Simulation summary

Task: estimate the r2SCAN+D4 result for P$_{2}$Cl$_{7}$ (space group R3).
Answer: V/N 28.5 A^3/atom

Q: What does DFT (r2SCAN) give for HgAg$_{2}$SF$_{2}$ (space group Cmcm)?
A: The net magnetization is 0.00 μB/atom.

Task: estimate the hybrid DFT (HSE06) result for Nd$_{2}$O$_{2}$S (space group P$\bar{3}$m1) (remark: 4f levels left out).
Answer: calculated band gap E$_{g}$ 3.92 eV
In the lab, Nd2O2S (P-3m1) shows an optical gap of 4.28 eV (at an unstated temperature).

Q: What does PBEsol+DMFT at 600 K, paramagnetic give for NiMg$_{3}$O$_{4}$ (space group Pm$\bar{3}$m) (double counting: following, kelvin: 600)?
A: The DMFT bandgap E$_{g}$ in the PM phase is 5.0 eV, the maximum persistent local moment μ$_{loc}$ (one Cartesian component, paramagnetic DMFT) is 1.9 μ_B and the largest instantaneous local magnetic moment along one axis from DMFT is 1.91 μ_B.

Task: estimate the DFT (PBE) result for CuSrSi (space group P6$_{3}$/mmc).
Answer: formation energy -0.35 eV atom⁻¹

Task: estimate the r2SCAN+U+rVV10 result for FeSr$_{2}$O$_{3}$Br (space group I4mm).
Answer: net magnetization 0.00 μB/atom

Q: What does r2SCAN, harmonic give for LiLaC$_{2}$N$_{4}$ (space group I4/mcm)?
A: The frequency of the lowest-lying optic mode at the Brillouin-zone centre (r²SCAN, imaginary taken as negative) is 97 cm⁻¹, the highest Γ-point phonon frequency without LO-TO splitting (r2SCAN) is 2070 cm⁻¹, the minimum r2SCAN phonon frequency at cell-doubling zone-boundary points (negative if imaginary) is -18 cm⁻¹, the frequency of the leading phonon instability in r²SCAN (negative, 0 if no mode is unstable) is -18 cm⁻¹ and the upper limit of the r2SCAN phonon spectrum is 2231 cm⁻¹.

Q: What does DFT (r2SCAN) give for CuAgLi$_{2}$O$_{4}$ (space group P2/c) (no spin)?
A: The crystal density is 5.09 g cm⁻³ and the E$_{coh}$ per atom is 3.70 eV atom⁻¹.

Q: What does r2SCAN+U give for W$_{2}$Co$_{2}$Cu$_{3}$O$_{11}$ (space group P$\bar{1}$)?
A: The formation energy is -1.42 eV atom⁻¹.

Task: estimate the DFT (r2SCAN) result for filled skutterudite Fe$_{4}$CeAs$_{12}$ (no spin).
Answer: K$_{0}$ 131 GPa

Q: What does DFT (r2SCAN) give for Ca$_{3}$SrSi$_{2}$O$_{8}$ (space group P$\bar{3}$m1)?
A: The formation energy is -3.25 eV atom⁻¹.

Task: estimate the DFT (r2SCAN) result for Ni$_{3}$ZnO$_{4}$ (space group Pm$\bar{3}$m).
Answer: crystal density 6.90 g cm⁻³, energy relative to competing phases 30 meV/atom and E$_{coh}$ per atom 4.60 eV atom⁻¹

Q: What does DFT (PBE) give for Rh$_{2}$DyLa (space group Fm$\bar{3}$m)?
A: The formation energy is -0.70 eV atom⁻¹.

Q: What does DFT (r2SCAN) give for Pt(CN)2 (space group Cmmm)?
A: The net magnetization is 0.00 μB/atom.

Q: What does DFT (r2SCAN) give for EuIr2 (space group Fd-3m)?
A: The crystal density is 16.13 g cm⁻³, the energy relative to competing phases is -189 meV/atom, the E$_{coh}$ per atom is 6.06 eV atom⁻¹ and the Fermi-level density of states is 1.42 per eV per atom.

Q: What does DFT (PBE) give for Ta$_{2}$HfGe (space group I4$_{1}$/amd)?
A: The V/N is 18.6 A^3/atom.

Q: What does hybrid DFT (HSE06) give for Ge$_{2}$H$_{3}$I$_{2}$Cl (space group P1)?
A: The calculated band gap E$_{g}$ is 3.05 eV.

Task: estimate the DFT (r2SCAN) result for ThAl2 (space group Fd-3m).
Answer: net magnetization 0.00 μB/atom

Task: estimate the DFT (PBE) result for rhombohedral KIO3 (space group R3m).
Answer: crystal density 3.73 g cm⁻³, energy relative to competing phases 6 meV/atom and E$_{coh}$ per atom 3.23 eV atom⁻¹
Experiment gives KIO3 (monoclinic) a density of 3.89 g/cm³ (298 K).

Task: estimate the DFT (r2SCAN) result for MgPd3H (space group Pm-3m).
Answer: V/N 12.7 A^3/atom

Q: What does DFT (r2SCAN) give for KBF$_{4}$ (space group P3$_{1}$21)?
A: The V/N is 15.2 A^3/atom.
In the lab, KBF4 (Pnma) shows a volume of 13.90 Å³/atom (diffraction).

Task: estimate the r2SCAN+U result for Tl2CuGaF6 (space group I4/mmm) (no spin).
Answer: formation energy -2.21 eV atom⁻¹

Q: What does r2SCAN+U give for TiLi$_{2}$SiO$_{5}$ (space group P$\bar{1}$)?
A: The V/N is 10.6 A^3/atom.

Q: What does DFT (PBE) give for Pd$_{2}$ZrY (space group Fm$\bar{3}$m)?
A: The formation energy is -0.68 eV atom⁻¹.